Calculated properties

We ran DFT (PBEsol) on BaAg3Si [R3m] and found that its density of states within about 0.2 eV of the Fermi energy is 0.350 states/eV per atom.
Experiment gives KNbO3 (P4mm) a volume of 12.98 Å³/atom (diffraction). When rhombohedral perovskite potassium niobate is calculated with DFT (r2SCAN), the V/N is 13 A^3/atom.